Within GGA-PBEsol, cubic SrTiO3 in Pm-3m is found to have a theoretical band gap of 1.77 eV. In the lab, it shows a band gap of 3.2 eV (cubic perovskite). O5TiW in Pmn21, No. 31 was studied in GGA-PBEsol, where its theoretical band gap equals 0.91 eV. Within WC, CoPt2Si6 in Immm, No. 71 is found to have a theoretical band gap of 0.00 eV. Within HSE06@PBE, the (11-20) surface of Al3AsSb2 in P3m1, No. 156 (8.6-Å-thick slab) is found to have a theoretical band gap of 1.44 eV. The (100) surface of YTiSi in P4/nmm (8.1 Å film) was studied in r²SCAN, where its theoretical band gap equals 0.00 eV. Within GLLB-SC, F4MgZn in P-421m, No. 113 is found to have a theoretical band gap of 8.43 eV. The (010) surface of GaAl4As5 in Cm (6.0 Å film) was studied in HSE06@PBE, where its theoretical band gap equals 1.04 eV. zinc-blende GaAs in F-43m was studied in HSE06@PBE, where its theoretical band gap equals 0.77 eV. Experiment gives it a band gap of 1.42 eV (cubic, direct). An atomically thin sheet of Ga6SSe2Te3 was studied in HSE06@PBE, where its theoretical band gap equals 2.15 eV. Ga3AlN3P in Cm was studied in r²SCAN, where its theoretical band gap equals 0.42 eV. Within GGA-PBE, BaCl2F2Sr in Imma, No. 74 is found to have a theoretical band gap of 5.68 eV. CdCl2 in R-3m, No. 166 was studied in rev-vdW-DF2, where its theoretical band gap equals 3.26 eV. Experiment gives it a band gap of 6.4 eV (single crystal, near-normal-incidence reflectance). Within GGA-PBEsol, a (110)-oriented film of AlGaN2 (film thickness ~10 Å, {100}-oriented with respect to the parent cubic axes, B in place of the outermost Al) is found to have a theoretical band gap of 0.00 eV. Within GGA-PBE, the (110) surface of cubic CdS in F-43m, No. 216 (8.4-Å-thick slab) is found to have a theoretical band gap of 1.67 eV. Experiment gives bulk CdS (sphalerite, F-43m) a band gap of 2.42 eV (298 K). The (11-20) surface of S2Te3Zn5 in R3m, No. 160 (8.2-Å-thick slab) was studied in PBE0, where its theoretical band gap equals 3.49 eV. AlHgInSe4 in C2, No. 5 was studied in HSE06@PBE, where its theoretical band gap equals 1.76 eV.